First-principles data

With PBEsol, we obtain for ordered Cs1.5Na1.5H2F in Amm2, no. 38 a computed electronic band gap of 1.7 eV.
With SOGGA11-X, we obtain for Au2HPS4 in P1, no. 1 a computed electronic band gap of 4.9 eV.
Calculations on LiLuS2 in R-3m, no. 166 with HSE06 yield a computed electronic band gap of 3.0 eV.
Calculations on Rb3LaBr6 in C2/m, no. 12 with HSE06 yield a computed electronic band gap of 5.5 eV.
Calculations on wurtz-stannite Ag2ZnSiS4 (-1% (001) biaxial strain) with B1WC yield a computed electronic band gap of 2.5 eV. As measured, unstrained Ag2ZnSiS4 (Pc) has an optical gap of 3.28 eV.
With HSE06, we obtain for fct iron platinum (+2% strain applied along the [100] axis) a computed electronic band gap of 0.0 eV.
Calculations on KRhSe2 in R3m, no. 160 (+1.5% (0001) biaxial strain) with HSE06 yield a computed electronic band gap of 1.7 eV.
Calculations on Na6OTe2 in Fm-3m, no. 225 with r2SCAN yield a computed electronic band gap of 1.3 eV.
Calculations on ordered Mg0.25Zn0.75S0.25Te0.75 in Pm, no. 6 with DD-RSH-CAM yield a computed electronic band gap of 1.9 eV.
With LDA, we obtain for CaAl2O4 in P21/m (-0.8% biaxial strain in the (001) plane) a computed electronic band gap of 4.9 eV.
Calculations on RhPt3 in Pm-3m with HSEsol yield a computed electronic band gap of 0.0 eV.
Calculations on ordered In0.2Al0.8N in R-3m, no. 166 (at 8 gigapascals) with LDA yield a computed electronic band gap of 3.1 eV. When In0.2Al0.8N (alloy, P63mc) is measured, the band gap is 4.24 eV (film, along c, 300 K, spectroscopic ellipsometry).
With HSE06, we obtain for ZrVNi2Ge4 in P4mm a computed electronic band gap of 0.0 eV.
Calculations on ordered GeS0.2Se0.6Te0.2 in R3m, no. 160 (at 6 gigapascals) with SCAN+rVV10 yield a computed electronic band gap of 0.3 eV.
Calculations on AuZn4 in Immm (on the lattice of AuAg4) with HSE06 yield a computed electronic band gap of 0.0 eV.
Calculations on Cs2TaOBrCl4 in I4mm with HSE06 yield a computed electronic band gap of 3.5 eV.
Calculations on Ta2NbGa2 in P4/mbm, no. 127 (constrained to the Ta2NbSi2 lattice) with r2SCAN yield a computed electronic band gap of 0.0 eV.
Calculations on T′-lanthanum cuprate (+1% (001) biaxial strain) with PBEsol yield a computed electronic band gap of 0.0 eV.
Calculations on tricopper silicide in P63/mmc, no. 194 with HSE12 yield a computed electronic band gap of 0.0 eV.
Calculations on Na3AlP2 in Ibam with HSEsol yield a computed electronic band gap of 2.1 eV.
With LDA, we obtain for BaSrAgZn in R3m a computed electronic band gap of 0.0 eV.
Calculations on WMo8 in I4/mmm, no. 139 (+3.6% (100) biaxial strain) with r2SCAN yield a computed electronic band gap of 0.0 eV.
Calculations on KAgSe in P4/nmm with HSE06 yield a computed electronic band gap of 1.4 eV.
Calculations on WPd3 in I4/mmm, no. 139 (at 2.5 gigapascals) with r2SCAN+D3(BJ)-ATM yield a computed electronic band gap of 0.0 eV.
Calculations on Sc2HfAg in P4/mmm with r2SCAN+SOC yield a computed electronic band gap of 0.0 eV.
Calculations on calcium bromide in Fm-3m, no. 225 with HSE06 yield a computed electronic band gap of 5.0 eV.
With HSE12s, we obtain for In3Ga2AlAs6 in P3m1, no. 156 a computed electronic band gap of 0.8 eV.
Calculations on ScInSe2 in P63/mmc with r2SCAN+rVV10 yield a computed electronic band gap of 0.3 eV.
With rSCAN, we obtain for BaHfP2O8 in P-3m1 a computed electronic band gap of 4.9 eV.
Calculations on Cd2Zn5O7 in R3m, no. 160 with HSE06 yield a computed electronic band gap of 1.1 eV.
Calculations on Mg2Pd2Al in Immm, no. 71 (+1.5% strain along [001], no Poisson relaxation) with AM05 yield a computed electronic band gap of 0.0 eV.
With B3PW91, we obtain for B2PAs in P-4m2, no. 115 a computed electronic band gap of 2.3 eV.